First-principles data

Measurements on YBi2O4I (P4/mmm) find a volume of 18.14 Å³/atom (diffraction). Calculations on YBi2O4I [P4/mmm, No. 123] with r2SCAN+rVV10 yield a volume per atom of 18.2 Å3/atom. With r2SCAN, for one domain at 0 K, we obtain for lithium tetrahydroberyllate (Li2BeH4) [I-4, No. 82] an absolute value of the piezoelectric charge constant d_33 along the c axis of 0.0 pC/N. Calculations on Y3ZnC [Cmcm, No. 63] with r²SCAN yield a ΔE_f of -0.36 eV/atom. With r2SCAN+rVV10, we obtain for BaGe2F [P4/nmm, No. 129] a flat-surface solar absorptance of 53 %, a −Re(ε)/Im(ε) at a wavelength of 633 nm of 0.00 and a reflectance at 633 nm of 34 %. With HSE, we obtain for zirconium nitride fluoride (ZrNF) [P2_1/c, No. 14] a volume per atom of 12.6 Å3/atom. With r²SCAN, we obtain for CaMnAsH [P4/nmm, No. 129] a crystallographic density D_x of 4.21 g/cm3, a decomposition energy (negative if stable) of -38 meV per atom and an E_coh per atom of 3.49 eV/atom. Calculations on yttrium oxyiodide (YOI) [P4/nmm, No. 129] with r²SCAN yield a DOS effective mass of electrons m_de of 5.75 m_e, an electron effective mass in the lightest direction of 1.11 m_e, an effective electron mass m_n* in the direction of largest mass of 2.32 m_e, an interband spacing to the next-higher band at the electron band edge of 0.01 eV, a valence-band DOS effective mass of 3.60 m_e and a lowest hole effective mass in any crystal direction of 0.52 m_e. Calculations on Sc3PbN [Pm-3m, No. 221] with GGA-PBE yield a crystallographic density D_x of 6.53 g/cm3, a decomposition energy (negative if stable) of -27 meV per atom, an E_coh per atom of 5.16 eV/atom and an electronic density of states at the Fermi level N(E_F) of 0.68 per eV per atom. With optB86b-vdW, we obtain for PdSc2RuTe2 [P-4m2, No. 115] a crystallographic density D_x of 7.31 g/cm3 and a decomposition energy (negative if stable) of 115 meV per atom. With r²SCAN, we obtain for Ba3Sr [P63/mmc] a volume per atom of 64.2 Å3/atom. Calculations on Pt2Al2Si [P-3m1, No. 164] with rev-vdW-DF2 yield a crystallographic density D_x of 9.84 g/cm3, a decomposition energy (negative if stable) of 97 meV per atom and an electronic density of states at the Fermi level N(E_F) of 0.23 per eV per atom. Experimentally, Cs2MoO4 (orthorhombic, Pnma) has a density of 4.38 g/cm³ (298 K). Calculations on Cs2MoO4 [Fddd] with r²SCAN yield a crystallographic density D_x of 4.05 g/cm3 and an E_coh per atom of 4.90 eV/atom.